- BaLi2Si (space group P6_3/mmc): LDA (VWN) theoretical band gap 0.00 eV
- ScInSe3 (space group R3m), on the lattice of YInSe3: rev-vdW-DF2 shear modulus (Hill average) 14.80 GPa, Young's modulus (Hill average) 35.58 GPa, elastic constant C11 62.34 GPa, elastic constant C12 16.90 GPa, elastic constant C13 6.02 GPa
- BaZrTi2O7 (space group C2): PBEsol (remark: doubtful) hole mass (harmonic mean over directions) 2.910 m_e
- SiC (space group P3m1): GW (G0W0 from r2SCAN) theoretical band gap 2.80 eV [measured: SiC (6H, P63mc): band gap = 3.0 eV (298 K)]
- B20 CoGe: sX-LDA theoretical band gap 0.00 eV [measured: band gap = 0 eV (metallic, no gap)]
- ZnSiP2 (space group Pna21), +0.75% uniaxial strain along [100]: r2SCANh theoretical smallest direct gap 2.411 eV, median energy of the optical transitions 5.423 eV [measured: unstrained ZnSiP2 (I-42d): smallest direct gap = 3.03 eV (80 K, thermoreflection)]
- Zn2AlNSe2 (space group Cmc21): SevenNet-0+D3(BJ) (machine-learned potential) bulk modulus 83 GPa
- TiPt2S3Se3 (space group P3m1): rev-vdW-DF2 volume 20.3 Å³/atom
- Sc2S2Se (space group Immm), +3% shear strain between [001] and [100]: PBEsol hole mass (harmonic mean over directions) 0.312 m_e, energy relative to the unstrained cell 2.840 meV/atom, shear stress 1.377 GPa
- PbSrTi2O6 (space group P4/mmm), at a pressure of 2 GPa: mBJ (remark: doubtful) hole mass (harmonic mean over directions) 0.965 m_e
- CoCuO4 (space group Cmmm): PBEsol (remark: doubtful) formation energy -0.59 eV/atom
- Au5In (space group R32): r2SCAN volume 18.1 Å³/atom
- KLaHf2O6 (space group Amm2), initial space group Amm2: MACE-MPA-0 (machine-learned potential) formation energy -3.45 eV/atom
- ordered In0.5Ga0.5Se (space group P4/mmm): optPBE-vdW lowest optical phonon at the zone centre (negative if imaginary) 46.29 cm⁻¹
- BeCu2SnTe4 (space group I-4): HSE06 theoretical smallest direct gap 0.962 eV
- KGeVCl6 (space group C2), spins up-up-down-down: PBEsol magnetic moment 0.00 μB/atom